Computed values

cubic lanthanum dihydride, +1.5% uniaxial strain parallel to [001] by r²SCAN (remark: without LO-TO splitting) => highest phonon wavenumber at q = 0 (without LO–TO splitting) 958 cm-1
trigonal yttrium ytterbium aluminum oxide (YYbAl2O6) [P-3m1, No. 164], shear strain of +1.2% between the [1-100] and [0001] directions by GGA-PBEsol => electron effective mass 0.39 m0
trigonal ordered MoSSe0.5Te0.5 [P3m1, No. 156], +1% uniaxial strain parallel to [11-20] by PBE+D3(BJ) => ⟨ε_⊥⟩ -0.182 %
orthorhombic Ti3Nb intermetallic [Imm2, No. 44] by GGA-PBE => DOS within ~0.2 eV of E_F 1.303 states/eV per atom, mean magnitude of the group velocity on the Fermi surface 2.599 10⁵ m/s
AlB2-type MgB2 [P6/mmm] by DFT-LDA => DOS within ~0.2 eV of E_F 0.230 states/eV per atom, mean magnitude of the group velocity on the Fermi surface 8.483 10⁵ m/s, Hill shear modulus 130.2 GPa, Young's modulus E in the Hill approximation 307.5 GPa, elastic constant C11 457.7 GPa, elastic constant C12 67.77 GPa; vs experiment: shear modulus = 115.6 GPa (polycrystal, 295 K, resonant ultrasound spectroscopy), Young's modulus = 273.5 GPa (ceramic, resonant ultrasound spectroscopy)
orthorhombic cesium manganese iron sulfide (Cs2MnFeS4) [Imm2, No. 44] by optB88-vdW (remark: not the ground state) => largest local magnetic moment (spin contribution) 2.219 Bohr magnetons
cubic As1 Ba3 N1 [Pm-3m, No. 221] by r2SCAN+D3(BJ) => V/N 31.8 Å^3/atom
AgBSi [P63/mmc], at 5 GPa by optB86b-vdW => DOS within ~0.2 eV of E_F 0.147 states/eV per atom
tetragonal ordered GaP0.75As0.25 [I-42m, No. 121] by PET-OMAD-S (machine-learned potential) => elastic constant C44 56.51 GPa, Voigt-Reuss-Hill Poisson ratio ν_VRH 0.256, theoretical Vickers hardness (H_v, empirical model) 6.479 GPa, longitudinal wave speed c_L in a polycrystal 5.407 km s⁻¹, transverse wave speed c_T in a polycrystalline solid 3.096 km s⁻¹, θ_D from the mean sound velocity 372.9 K
rhombohedral ordered Sn0.1Si0.4Ge0.5 [R3m, No. 160], -1% (11-20) biaxial strain by GGA-PBE => total energy per atom referenced to zero strain 2.278 meV per atom, ⟨σ_∥⟩ (tension positive) -1.473 GPa
Hf2 Se3 Te3 Ti1, two-dimensional crystal, biaxial in-plane strain ε = +0.5% by GGA-PBE => DOS within ~0.2 eV of E_F 0.239 states/eV per atom, total energy per atom referenced to zero strain 0.315 meV per atom, avg. in-plane σ_2D (tension > 0) 0.303 N/m
Pb2ZrNbO6 [P4/mmm] by MACE-MPA-0 (machine-learned potential) (remark: without LO-TO splitting) => highest phonon wavenumber at q = 0 (without LO–TO splitting) 615 cm-1